Calculated properties

- wurtzite ZnO (P63mc), +2% biaxial strain in the (0001) plane, other dimensions held: GW (G₀W₀@PBE) calculated E_gap 1.8 eV [experiment: unstrained ZnO (P63mc): band gap 3.2 eV (bulk)]
- body-centered cubic sodium: DFT (r2SCAN) density of electronic states g(E) within roughly 0.2 eV on either side of the Fermi level 0.443 states/eV per atom, average Fermi velocity 11.20 10⁵ m/s, Hill shear modulus 2.88 GPa, Hill-averaged Young's modulus 7.69 GPa, second-order elastic constant C11 8.80 GPa, second-order elastic constant C12 7.19 GPa [experiment: shear modulus 2.52 GPa (bcc), Young's modulus 6.8 GPa (bcc), C11 7.4 GPa (bcc, 298 K), C12 6.22 GPa (bcc, single crystal)]
- Ta3AlC (Pm-3m, #221): DFT (PBEsol) incompressibility 221 GPa
- rock-salt sodium chloride, under 6 GPa: SCAN calculated E_gap 6.8 eV [experiment: NaCl (Fm-3m) at ambient pressure: band gap 8.75 eV]
- GaBAs2 (R3m, #160), biaxial ε∥ = +2.4%, (0001) plane: DFT (r2SCAN) calculated E_gap 0.4 eV
- delta-titanium nitride: DFT (PBEsol) frequency of the highest optical mode at Γ in the computed cell 566.2 cm⁻¹, Poisson's ratio (Voigt–Reuss–Hill average) 0.222, polycrystalline P-wave velocity 10.21 km s⁻¹, transverse sound velocity vt of the polycrystalline aggregate 6.102 km s⁻¹, elastic Debye temperature θD 956.4 K [experiment: Poisson's ratio 0.22 (ceramic), longitudinal speed of sound 9.4 km/s (Brillouin scattering), transverse speed of sound 5.72 km/s (Brillouin scattering), Debye temperature 636 K (rock-salt (B1))]
- Mg2SeS (P4/mmm): DFT (PBE) volume 19 Å³ per atom
- B2 YIr (Pm-3m): TPSS volume 20 Å³ per atom [experiment: volume 19.65 Å³/atom (diffraction)]
- PdNiSn2 (P-3m1, #164): DFT (LDA) (remark: doubtful: it includes the strain energy of another functional's geometry) ΔEf -0.3 eV atom⁻¹
- MoSiAs (P4/nmm, #129): DFT (PBEsol) in-plane ρλ product 12.28 10⁻¹⁶ Ω m², ρλ figure of merit for c-axis transport 12.44 10⁻¹⁶ Ω m², Poisson's ratio (Voigt–Reuss–Hill average) 0.283, polycrystalline P-wave velocity 6.375 km s⁻¹, transverse sound velocity vt of the polycrystalline aggregate 3.506 km s⁻¹, elastic Debye temperature θD 470.9 K
- 1T-palladium ditelluride: PET-OMAD-S (machine-learned potential) (remark: without LO-TO splitting) maximum zone-center phonon frequency (no LO-TO splitting) 180 cm⁻¹
- Li8I7Cl (Fm-3m): DFT (PBEsol) frequency of the highest optical mode at Γ in the computed cell 340.4 cm⁻¹, Poisson's ratio (Voigt–Reuss–Hill average) 0.262, polycrystalline P-wave velocity 3.200 km s⁻¹, transverse sound velocity vt of the polycrystalline aggregate 1.816 km s⁻¹, elastic Debye temperature θD 206.1 K
- AlBP2 (P-4m2, #115), under 10 GPa: DFT (PBEsol) (remark: doubtful: the gap is so narrow that the bands may be inverted) me* 0.42 m0
- chalcopyrite NaPN2 (I-42d, #122), biaxial ε∥ = +4.5%, (001) plane: DFT (PBEsol) calculated E_gap 4.3 eV
- zinc-blende indium phosphide, under 4 GPa: DFT (PBEsol) lattice thermal conductivity at room temperature, averaged over x, y and z 53.59 W/(m K), mean κ_lat of the monoisotopic crystal at room temperature 54.23 W/(m K) [experiment: InP (zincblende, F-43m) at ambient pressure: thermal conductivity 68 W/(m K) (298 K)]
- NbRuNiSi2 (I-4m2, #119): DFT (PBEsol) second-order elastic constant C33 367.1 GPa, second-order elastic constant C44 71.82 GPa, Poisson's ratio (Voigt–Reuss–Hill average) 0.324, polycrystalline P-wave velocity 6.654 km s⁻¹, transverse sound velocity vt of the polycrystalline aggregate 3.396 km s⁻¹, elastic Debye temperature θD 474.0 K
- TiSiC2 (R3m, #160), uniaxial strain ∥ [1-100]: +1%: DFT (PBE) calculated E_gap 1.2 eV
- Ba2PI (R-3m): DFT (LDA) reciprocal of the direction-averaged inverse hole effective mass 1.028 m0, Hill shear modulus 16.93 GPa, Hill-averaged Young's modulus 43.19 GPa, second-order elastic constant C11 56.83 GPa, second-order elastic constant C12 18.28 GPa
- gallium-I: DFT (PBEsol) volume 19 Å³ per atom [experiment: volume 19.47 Å³/atom (diffraction)]
- GaBP2 (P-4m2, #115), biaxial ε∥ = -0.5%, (001) plane: PET-MAD-S 1.6 (machine-learned potential) volume 15 Å³ per atom
- AlB2-type tantalum diboride: DFT (PBEsol) incompressibility 320 GPa [experiment: bulk modulus 336.3 GPa (AlB2-type hexagonal, powder, equation of state from high-pressure X-ray diffraction)]
- B4PN3 (P-43m, #215): DFT (PBEsol) empirical Vickers hardness estimate 40.26 GPa, polycrystalline P-wave velocity 13.93 km s⁻¹, transverse sound velocity vt of the polycrystalline aggregate 8.966 km s⁻¹, elastic Debye temperature θD 1513 K
- cadmium sulfide (Cmc21, #36): PET-OMAD-S (machine-learned potential) Hill shear modulus 16.58 GPa, Hill-averaged Young's modulus 45.57 GPa, Poisson's ratio (Voigt–Reuss–Hill average) 0.374, polycrystalline P-wave velocity 4.120 km s⁻¹, transverse sound velocity vt of the polycrystalline aggregate 1.850 km s⁻¹, elastic Debye temperature θD 213.2 K [experiment: CdS (P63mc): shear modulus 15 GPa, longitudinal speed of sound 4.47 km/s; CdS (hexagonal, P63mc): Young's modulus 42 GPa (polycrystal, 293 K), Poisson's ratio 0.38 (293 K, polycrystal average from single-crystal data); CdS (hexagonal, point group 6mm, P63mc): transverse speed of sound 1800 m/s (single crystal, shear mode); CdS (wurtzite, P63mc): Debye temperature 219 K (0 K)]
- Tl2NaRhF6 (Fm-3m): DFT (PBEsol) (remark: without LO-TO splitting) maximum zone-center phonon frequency (no LO-TO splitting) 537 cm⁻¹